Computed values

According to DFT (LDA), monoclinic Al1 Ga1 P2 in Cm, monoclinic has a ΔEf of -0.5 eV per atom.
At the HSE06@PBE level, monoclinic Mo4 Se1 Te7 in Pm, monoclinic (-2.4% biaxial strain parallel to (001)) shows a theoretical E_gap of 1.1 eV.
At the PW91 level, InAgO in Cmme shows a ΔEf of -0.4 eV per atom.
According to DFT-PBEsol, Cs2LiInCl6 in P4/mmm has a conduction-band effective mass of 0.60 m₀.
At the DFT-PBEsol level, monoclinic Hf1 N6 Zr5 in P2/m, monoclinic shows a bulk modulus K of 271 GPa.
According to WC, rock-salt zirconium nitride has a DOS within ~0.2 eV of EF of 0.337 states/eV per atom and an average vF of 10.10 10⁵ m/s.
According to HSE06@PBE, orthorhombic Al1 Hf2 K1 O1 S5 in Amm2, orthorhombic (fixed RbAlHf2S5O cell) has a theoretical Eg^dir of 2.334 eV.
At the r2SCAN+D3(BJ)-ATM level, In6PAs5 in P3m1 (+2.4% biaxial strain in the (0001) plane) shows a volume of 29 Å³ per atom.
According to DFT-PBE, hexagonal La1 Ni3 Pb2 in P6/mmm, hexagonal (pressure: 4.5 GPa) has a DOS within ~0.2 eV of EF of 1.084 states/eV per atom.
At the DFT-PBE level, CsCl-type cesium auride in Pm-3m, cubic (pressure: 1 GPa) shows a conduction-band effective mass of 0.25 m₀.
According to HSE06@PBE, BAl2N3 in P3m1 has a theoretical E_gap of 4.3 eV.
According to DFT-PBEsol, tetragonal germanium dioxide (-1% biaxial strain parallel to (001)) has a static dielectric constant κ of 13. Measurements on unstrained GeO2 (P42/mnm) find a static permittivity of 14.5 (single crystal, in the basal plane, infrared reflectance).